Calculated properties

HSE06 run on rhombohedral SrAg2Ga intermetallic (R-3m, rhombohedral), +0.8% uniaxial strain along [1-100] (remark: without LO-TO splitting) finished: highest optical phonon frequency at Γ = 164 cm⁻¹
r2SCAN run on rhombohedral Al4PAs3 (R3m, rhombohedral), -1% biaxial strain in the (0001) plane (remark: without LO-TO splitting) finished: highest optical phonon frequency at Γ = 446 cm⁻¹
LDA run on NaSrCdBi (F-43m) (remark: without LO-TO splitting) finished: highest optical phonon frequency at Γ = 144 cm⁻¹
HSEsol run on tetragonal Mg2CdZn2Te5 (magnesium cadmium zinc telluride) (I-4m2, tetragonal) (remark: without LO-TO splitting) finished: highest optical phonon frequency at Γ = 302 cm⁻¹
r2SCAN run on rhombohedral Cd4BeTe5 (cadmium beryllium telluride) (R3m, rhombohedral), +2% uniaxial strain along [0001], other dimensions held (remark: without LO-TO splitting) finished: highest optical phonon frequency at Γ = 447 cm⁻¹
HSE06+D3(BJ) run on rhombohedral Sc2SiGeS6 (R3, rhombohedral) (remark: without LO-TO splitting) finished: highest optical phonon frequency at Γ = 533 cm⁻¹
HSE06 run on Sc3Ag2Zn (P4/mmm), on the lattice of Sc3Ni2Zn (remark: without LO-TO splitting) finished: highest optical phonon frequency at Γ = 278 cm⁻¹
PET-OMat-S (machine-learned potential) run on monoclinic SrCaO4 (strontium calcium oxide) (C2, monoclinic), +1.5% biaxial strain in the (001) plane (remark: without LO-TO splitting) finished: highest optical phonon frequency at Γ = 827 cm⁻¹
HSE06 run on hexagonal WRu5 intermetallic (P-62m, hexagonal) (remark: without LO-TO splitting) finished: highest optical phonon frequency at Γ = 249 cm⁻¹
r2SCAN run on PbSnO3 (R-3) (remark: without LO-TO splitting) finished: highest optical phonon frequency at Γ = 642 cm⁻¹
LDA run on epsilon-InSe (P-6m2, hexagonal), +1.6% uniaxial strain along [0001] (remark: without LO-TO splitting) finished: highest optical phonon frequency at Γ = 231 cm⁻¹; vs observed: unstrained InSe (P-6m2): highest zone-centre phonon = 226 cm⁻¹ (Raman scattering)
PET-MAD-S 1.6 (machine-learned potential) run on cubic Mg4LaY intermetallic (F-43m, cubic), -4.5% biaxial strain in the (110) plane (remark: without LO-TO splitting) finished: highest optical phonon frequency at Γ = 353 cm⁻¹
PBEsol run on Ni2CuSn (I-4m2) (remark: without LO-TO splitting) finished: highest optical phonon frequency at Γ = 242 cm⁻¹
rVV10 run on monoclinic TaAl2F8 (tantalum aluminum fluoride) (C2/m, monoclinic) (remark: without LO-TO splitting) finished: highest optical phonon frequency at Γ = 799 cm⁻¹
PBEsol run on monoclinic Ir4Cd4AlB (iridium cadmium aluminum boride) (C2/m, monoclinic), on the lattice of Ir4In4AlB (remark: without LO-TO splitting) finished: highest optical phonon frequency at Γ = 647 cm⁻¹
r2SCAN run on tetragonal In2Mg intermetallic (I4/mcm, tetragonal) (remark: without LO-TO splitting) finished: highest optical phonon frequency at Γ = 318 cm⁻¹
r2SCAN run on Cu2GaAlSe4 (I-4), on the lattice of Cu2GaAlS4 (remark: without LO-TO splitting) finished: highest optical phonon frequency at Γ = 431 cm⁻¹
PBEsol run on tetragonal Ca2RuZnO6 (calcium ruthenium zinc oxide) (I4/m, tetragonal) (remark: without LO-TO splitting) finished: highest optical phonon frequency at Γ = 742 cm⁻¹
HSE06 run on MgCd3S2Se2 (R3m), +2% biaxial strain in the (0001) plane (remark: without LO-TO splitting) finished: highest optical phonon frequency at Γ = 294 cm⁻¹
PBEsol run on tetragonal TaNbCu3Al3 intermetallic (P4mm, tetragonal), -1.5% biaxial strain in the (001) plane (remark: without LO-TO splitting) finished: highest optical phonon frequency at Γ = 368 cm⁻¹
r2SCAN run on cubic NbMn4Mg intermetallic (F-43m, cubic) (remark: without LO-TO splitting) finished: highest optical phonon frequency at Γ = 389 cm⁻¹
HSE06 run on monoclinic InNbO4 (indium niobium oxide) (P2/c, monoclinic), +3% shear strain between [100] and [010] (remark: without LO-TO splitting) finished: highest optical phonon frequency at Γ = 827 cm⁻¹; vs observed: unstrained InNbO4 (P2/c): highest zone-centre phonon = 817 cm⁻¹ (powder, Raman spectroscopy)
rVV10 run on Bi4Se2S (R-3m), at 3 GPa (remark: without LO-TO splitting) finished: highest optical phonon frequency at Γ = 209 cm⁻¹
PET-OMat-S (machine-learned potential) run on cubic Ge3Sb4 (Fd-3m, cubic) (remark: without LO-TO splitting) finished: highest optical phonon frequency at Γ = 173 cm⁻¹